Simulation summary

crystal  symmetry  system  functional  remark  result  experimental value
CuAu-ordered copper indium sulfide  -  (001) plane strained biaxially by -1%  hybrid DFT (HSE06)  -  strain normal to the (001) plane 1.288 %  -
Cr3Si-type Mo3Sn  -  (001) plane strained biaxially by -1%  CHGNet 0.3.0 (machine-learned potential)  -  energy relative to the unstrained cell 2.485 meV/atom; mean in-plane stress, positive in tension -2.378 GPa  -
Al2Se3  Cc  -1% biaxial strain in the (001) plane  DFT (r2SCAN)  -  energy relative to the unstrained cell 1.127 meV/atom; mean in-plane stress, positive in tension -0.735 GPa  -
Al6As4InSb3  #12  under an applied pressure of 4 GPa  DFT (r2SCAN)  -  volume 20.1 Å³/atom  -
CaTlInBr4  Cm  -  DD-r²SCANH  -  calculated band gap 4.84 eV  -
AuPt2  C2/m  on the lattice of AuCu2  DFT-PBEsol  -  calculated band gap 0.00 eV  -
TaTi2W3  #65  -  DFT-PBEsol  -  lowest optical phonon at the zone centre (negative if imaginary) 92.17 cm⁻¹  -
CuNbRh  #107  -  PET-OMat-S (machine-learned potential)  -  volume 14.9 Å³/atom  -
Mg3S2Te4Zn3  #156  keeping the Cd3Zn3S2Te4 lattice  DFT (r2SCAN)  -  calculated smallest direct gap 0.983 eV  -
Pb4SSe2Te  #160  -  r²SCANh  -  calculated band gap 1.10 eV  -
CaMn2P2  #11  -  MS0  doubtful: it includes the strain energy of another functional's geometry  formation energy -0.55 eV/atom  -
Y2CoPtC  P4/mmm  -  hybrid DFT (HSE06)  -  calculated band gap 0.00 eV  -
AuBa2P  #225  (111) plane strained biaxially by +0.75%  DFT-PBEsol  -  calculated band gap 0.56 eV  -
delafossite copper scandium oxide  #166  -  PBEsol+SOC  -  density of states within about 0.2 eV of the Fermi level 0.810 states/eV per atom; largest spin moment on one atom 0.641 μB; largest orbital moment on one atom, in size 0.077 μB  -
AgTiZr  #123  -  EAM (force field)  -  bulk modulus 105 GPa  -
C4HfNbV2  #10  -  optB88-vdW  -  density of states within about 0.2 eV of the Fermi level 0.467 states/eV per atom  -
Cd4Se5Zn  #82  -  DFT-PBEsol  -  elastic Debye temperature 197.4 K  -
6H-silicon carbide  -  (0001) plane strained biaxially by +2.4%  DFT (r2SCAN)  -  volume 10.8 Å³/atom  unstrained SiC (6-layer polytype, P63mc): volume 10.36 Å³/atom (diffraction)
InMgN2Ti4  #187  -  DFT-PBEsol  -  lowest optical phonon at the zone centre (negative if imaginary) 79.90 cm⁻¹; resistivity from phonons at 300 K (in the basal plane) 48.07 μΩ cm; resistivity from phonons at 300 K (along c) 90.62 μΩ cm; electron-phonon coupling constant λ 0.311; electrons' mean free path at 300 K 5.126 nm  -
Mo3Ti  #225  -  DFT-PBEsol  -  lowest optical phonon at the zone centre (negative if imaginary) 208.9 cm⁻¹  -
cobalt sulfarsenide  #31  -  PET-OMat-S (machine-learned potential)  -  volume 15.0 Å³/atom  CoAsS (Pca21): volume 14.51 Å³/atom (diffraction)
1T-tin disulfide  -  (10-10) plane strained biaxially by +0.8%  r²SCAN+rVV10  -  volume 23.4 Å³/atom  -
stannite Cu2CdSnS4  I-42m  -  DFT (r2SCAN)  -  formation energy -0.55 eV/atom  -
LiNOSi  #160  -  DFT-PBEsol  -  volume 9.5 Å³/atom  -
CN2Nb2Ti  #156  -  DFT-PBEsol  -  elastic constant C13 112.2 GPa; elastic constant C33 761.9 GPa; elastic constant C44 97.17 GPa; largest spin moment on one atom 0.277 μB; Poisson's ratio (Hill average) 0.275; longitudinal speed of sound in a polycrystal 8.338 km/s  -
K2SrCdBiSb  I212121  -  SevenNet-l3i5 (machine-learned potential)  without LO-TO splitting  highest zone-center phonon 135 cm-1  -
Co2FeNPt  #123  -  hybrid DFT (HSE06)  -  elastic constant C13 96.03 GPa; elastic constant C33 317.5 GPa; elastic constant C44 78.41 GPa; largest spin moment on one atom 3.343 μB; Poisson's ratio (Hill average) 0.276; longitudinal speed of sound in a polycrystal 5.232 km/s  -
AsC2GaTi4  #187  -  DFT-PBEsol  -  lowest optical phonon at the zone centre (negative if imaginary) 100.6 cm⁻¹; resistivity from phonons at 300 K (in the basal plane) 35.10 μΩ cm; resistivity from phonons at 300 K (along c) 62.74 μΩ cm; electron-phonon coupling constant λ 0.735; electrons' mean free path at 300 K 3.968 nm  -
Ag3HfS4  #215  -  DFT-PBEsol  -  Poisson's ratio (Hill average) 0.334; longitudinal speed of sound in a polycrystal 2.906 km/s; transverse speed of sound in a polycrystal 1.450 km/s; elastic Debye temperature 161.5 K  -
AuHf3Pt2  #123  -  DFT-PBEsol  without LO-TO splitting  highest zone-center phonon 145 cm-1  -
CoMo2P  #38  -  DFT-PBEsol  -  Poisson's ratio (Hill average) 0.363; longitudinal speed of sound in a polycrystal 6.522 km/s; transverse speed of sound in a polycrystal 3.027 km/s; elastic Debye temperature 431.3 K  -
O6PbSn2  #8  -  N12  -  electron effective mass 0.22 m_e  -